First-principles data

When rhombohedral AgZn$_2$Ga (space group R3m) is calculated with rMS-RPBEl, the density of states N(E) averaged over approximately E$_F$ ± 0.4 eV is 0.281 states/eV per atom.

When neutral interstitial carbon (C$_{\mathrm{i}}$) in tI32-BaGe$_3$ (calculated in a cell of 32 atoms) is calculated with PBEsol, the maximum atomic displacement in the host lattice is 0.170 angstrom.

When carbon at the germanium position (C$_{\mathrm{Ge}}$) in monoclinic GeSi$_5$ (space group P2) (1 in every 8 substituted) is calculated with r2SCAN+rVV10+SOC (remark: doubtful: it includes the strain energy of another functional's geometry), the energy of substitution is 1.2 eV.

We ran PET-MAD-S 1.6 (machine-learned potential) on yttrium at the lanthanum position (Y$_{\mathrm{La}}$) (next to 2 Si and 4 Te) in tetragonal La$_5$SiTe$_4$ (space group I4/m) (1 in every 20 substituted) and found that its energy of substitution is 0.5 eV.

We ran PBEsol on a trigonal Sr$_2$Ni$_3$(10-10) slab (space group P-3m1) (14.0 Å thin film) and found that its electron work function is 2.9 eV.

When a monoclinic ZrTiNbN$_3$(010) slab (space group C2/c) (4.7 Å thin film) is calculated with r²SCAN, the electron work function is 2.9 eV.

We ran r²SCAN on hexagonal Ni$_3$Sn (space group P6$_3$/mmc) and found that its density of states N(E) averaged over approximately E$_F$ ± 0.2 eV is 0.573 states/eV per atom.

We ran PBEsol on monoclinic Hf$_3$Zr$_3$Al$_2$C$_2$ (space group Cm) and found that its formation energy is -0.6 eV/atom.

When gold at the platinum position (Au$_{\mathrm{Pt}}$) in rhombohedral Pt$_3$NiSe$_8$ (space group R-3m) (1 in every 12 substituted) is calculated with PBEsol (remark: doubtful: it includes the strain energy of another functional's geometry), the energy of substitution is 1.4 eV.

We ran r²SCAN on orthorhombic CuTaNbSb$_3$ (space group I2$_1$2$_1$2$_1$) and found that its density of states N(E) averaged over approximately E$_F$ ± 0.4 eV is 0.524 states/eV per atom and its mixing energy relative to CuNb$_2$Sb$_3$ and CuTa$_2$Sb$_3$ in the P-4m2 structure is -1.386 meV atom⁻¹.

We ran DD-r2SCANH on a neutral vacancy on the selenium sublattice (V$_{\mathrm{Se}}$) (site 1 of 2) in triclinic ZrSe$_2$Br$_2$ (space group P-1) (calculated in a cell of 30 atoms) and found that its calculated largest eigenvalue gap in the neighborhood of the Fermi level is 2.577 eV and its calculated energy separation between the highest filled and lowest empty states is 2.577 eV.

When a tetragonal VCo$_8$(110) slab (space group I4/mmm) (5.2 Å thin film) is calculated with PBEsol (remark: doubtful), the ⟨d$_{NN}$⟩ is 2.402 angstrom, the film thickness (nucleus to nucleus) is 3.416 angstrom and the shortest interatomic distance d$_{min}$ is 2.382 angstrom.

We ran r²SCAN on a neutral vacancy on the cobalt sublattice (V$_{\mathrm{Co}}$) (site 2 of 3) in monoclinic Ru$_2$RhCo$_3$Al$_6$ (space group Pm) (calculated in a cell of 36 atoms) and found that its mean radial displacement of the defect's first coordination shell (positive outward) is -0.001 angstrom and its maximum atomic displacement in the host lattice is 0.041 angstrom.

When In substituting for Ga (site 2 of 4) in Ga4Al2AsSb5 (space group P1) (1 in 12) is calculated with PBEsol, the calculated energy separation between the highest filled and lowest empty states is 0.018 eV.

We ran PET-OMat-S (machine-learned potential) on Co substituting for Pt (site 3 of 3) in Sr2CaPt4Ga3 (space group C222) (1 in 12) and found that its energy of substitution is 2.3 eV.

When silicon at the molybdenum position (Si$_{\mathrm{Mo}}$) in MoO$_3$-II (space group P2$_1$/m) (1 in every 8 substituted) is calculated with TM, the total spin magnetic moment of the cell is 1.999 μB and the largest atomic spin magnetic moment is 1.009 μB.

When a sheet of 1T-PdSe2 (space group P-3m1) (2 layers) is calculated with r2SCAN+rVV10, the calculated electronic band gap is 0.0 eV. Experimentally, PdSe2 (puckered pentagonal layered, Pbca) has a band gap of 0.59 eV (few layers, film, 15 layers, 300 K, optical absorption).

When monoclinic HfTi$_3$Pd$_4$In$_2$Sb$_2$ (space group C2) is calculated with r²SCAN, the cell volume per atom is 20 Å³/atom.

When the (001) surface of Nb2Pt3 (space group Immm) (14.2 Å film) is calculated with r²SCAN, the surface energy is 2.6 J m⁻².

When a tetragonal Rb$_4$KF$_5$(110) slab (space group I4/m) (12.4 Å thin film) is calculated with HSE06, the ionization energy is 6.8 eV.

We ran r2SCAN+rVV10 on phosphorus at the tellurium position (P$_{\mathrm{Te}}$) (site 3 of 3) in trigonal ZrMoSeTe$_3$ (space group P3m1) (1 in every 12 substituted) and found that its a is 3.671 angstrom, its c-axis lattice parameter is 13.54 angstrom, its mean dopant-site bond length (CN = 3) is 2.557 angstrom and its per-atom volume change ΔV/V$_0$ is -2.493 %.

We ran HSE06 on Ti substituting for Al (next to 2 As and 2 P) in Al3PAs2 (space group Imm2) (1 in 15) and found that its calculated energy separation between the highest filled and lowest empty states is 1.792 eV, its total spin magnetic moment of the cell is 1 μB and its largest atomic spin magnetic moment is 0.907 μB.

We ran r2SCAN+rVV10 on a monoclinic GaAlBAs$_3$(010) slab (space group Cm) (7.5 Å thin film) and found that its ionization energy is 5.3 eV.

When rhombohedral CsRbI$_2$Cl$_{12}$ (space group R-3m) is calculated with PBEsol, the extinction coefficient κ (λ = 193 nm) is 0.001 and the long-wavelength index of refraction (isotropic average) is 2.077.

We ran r²SCAN on a neutral Zr-on-Sn antisite in Zr6RhSn (space group Pm-3) (32-atom cell) and found that its mean radial displacement of the defect's first coordination shell (positive outward) is -0.006 angstrom and its maximum atomic displacement in the host lattice is 0.028 angstrom.

When a (001) film of Au2Cu3 (about 15 Å thick, with Pd for the outermost Au) is calculated with HSE06, the calculated electronic band gap is 0.0 eV.

We ran HSE06 on tetragonal Cd$_4$Se$_3$Te (space group P-4m2) and found that its calculated largest eigenvalue gap in the neighborhood of the Fermi level is 1.297 eV and its calculated energy separation between the highest filled and lowest empty states is 1.297 eV.

When hexagonal Sc$_9$NbGe$_6$ (space group P-6) (near pair) is calculated with PBEsol, the pair interaction energy E$_{int}$ (negative values indicate attraction) is -0.379 eV.

When N substituting for O (site 1 of 3) in FeSeO4 (space group Pmn21) (6.25% N) is calculated with HSE06 (remark: not the ground state; doubtful), the calculated largest eigenvalue gap in the neighborhood of the Fermi level is 1.540 eV.

When monoclinic Li$_2$MnZrSe$_4$ (space group P2/m) is calculated with r²SCAN (remark: not the ground state), the a is 6.682 angstrom, the lattice constant b is 3.851 angstrom and the c-axis lattice parameter is 6.762 angstrom.

We ran TPSS on orthorhombic HfO$_2$ (space group Pbcn) (remark: doubtful: it includes the strain energy of another functional's geometry) and found that its formation energy is -3.6 eV/atom. When HfO2 (monoclinic, P21/c) is measured, the formation enthalpy is -1144.7 kJ/mol, or -3.9547 eV/atom (298 K).

When orthorhombic Y$_3$LuSc$_4$In$_4$O$_2$ (space group Amm2) is calculated with SevenNet-0 (machine-learned potential), the cell volume per atom is 23 Å³/atom.